Compound	Space group	System	Method	Remark	Result	measured
platinum dialuminide	No. 123	-	PBEsol	without LO-TO splitting	highest optical phonon frequency at Γ 339 1/cm	-
ScInAlN3	C2/m	-3.6% biaxial strain in the (100) plane, other dimensions held	LDA	-	theoretical direct gap Eg,dir 2.562 eV	-
SnGe11	No. 156	-	PET-MAD-S 1.6 (machine-learned potential)	-	E_form 0.04 eV/atom	-
Sr2HfTiO6	No. 123	P = 8 GPa	LDA	-	conduction-band effective mass 0.55 m0	-
Bi2TeSe	No. 156	uniaxial [1-100] strain of -1.5%	GFN1-xTB (tight binding)	-	cell volume per atom 28.7 Å³/atom	-
CrWN2	No. 194	-	MACE-MPA-0 (machine-learned potential)	-	cell volume per atom 9.4 Å³/atom	-
SnTaGe2	No. 156	-	PET-OMAD-S (machine-learned potential)	-	cell volume per atom 26.4 Å³/atom	-
MgHgSe2	No. 160	+1% (10-10) biaxial strain	LDA	-	cell volume per atom 27.0 Å³/atom	-
β-GaSe	P63/mmc	+3.38% shear strain between [1-100] and [0001]	LDA	-	theoretical direct gap Eg,dir 0.806 eV	unstrained GaSe (P63/mmc): smallest direct gap 1.97 eV (powder, diffuse reflectance)
lanthanum aluminate	No. 140	uniaxial [001] strain of -3%	PET-MAD-S 1.6 (machine-learned potential)	-	lowest zone-center optical phonon frequency (negative if imaginary) -75.84 1/cm	-
BaCdSnH2	P3m1	-	MACE-MPA-0 (machine-learned potential)	-	Hill-averaged shear modulus GH 22.03 GPa; E_VRH 53.93 GPa; elastic constant C11 80.28 GPa; elastic constant C12 30.99 GPa; elastic constant C13 20.32 GPa; elastic constant C33 30.18 GPa	-
Ba2HfPbO6	P4/mmm	+2.4% uniaxial strain along [001], other dimensions held	r2SCAN+SOC	-	conduction-band effective mass 0.19 m0	-
Al3V3N8	Pm	+1.5% biaxial strain in the (100) plane	PBEsol	-	harmonic mean of the directional hole effective masses 2.127 m0; E_strained − E_unstrained 4.363 meV atom⁻¹; average in-plane stress (σxx + σyy)/2 (tensile > 0) 3.879 GPa	-
Sn2GeSiO8	Cmm2	-3.6% biaxial strain in the (010) plane, other dimensions held	rigid-ion Morse (force field)	-	E_strained − E_unstrained 59.41 meV atom⁻¹; average in-plane stress (σxx + σyy)/2 (tensile > 0) -28.01 GPa	-
Pb2HfTiO6	P4mm	-	PBE	-	theoretical direct gap Eg,dir 2.794 eV	-
In6As5N	No. 157	-1.2% (0001) biaxial strain	LDA	-	theoretical band gap 0.00 eV	-
ScPb2TaO6	P4/mmm	-	SevenNet-0 (machine-learned potential)	-	E_form -2.36 eV/atom	-
Ga3PAs2	No. 44	uniaxial [001] strain of -1.5%	GFN1-xTB (tight binding)	-	cell volume per atom 23.3 Å³/atom	-
molybdenum ditelluride	-	2D sheet, uniaxial strain of +1% in the sheet plane, transverse to the shortest primitive vector	PET-MAD-S 1.6 (machine-learned potential)	-	E_strained − E_unstrained 0.772 meV atom⁻¹; 2D uniaxial stress σ (positive in tension) 0.729 N/m	-
Bi2MnFeO6	No. 146	-	MACE-MPA-0 (machine-learned potential)	-	lowest zone-center optical phonon frequency (negative if imaginary) -182.0 1/cm	-
BST50	No. 225	-3% biaxial (111) strain at constant perpendicular cell length	PBEsol	-	theoretical direct gap Eg,dir 1.801 eV	BaSrTi2O6 (alloy, Pm-3m): smallest direct gap 3.96 eV (film, optical transmittance)
AlBN2	No. 156	-	PBEsol	-	unit-cell edge length a 2.851 Å; unit cell dimension c 4.669 Å; D_calc 3.324 g/cc; avg. NN distance rNN 1.641 Å; minimum first-shell distance around B 1.518 Å; maximum first-shell B–neighbour separation r_max 1.518 Å	-
MgZn3O4	No. 156	-	PET-MAD-S 1.6 (machine-learned potential)	-	cell volume per atom 11.8 Å³/atom	-
CsSnI2Br	No. 74	C2/m-type ordering	PBEsol	-	cell volume per atom 43.5 Å³/atom	-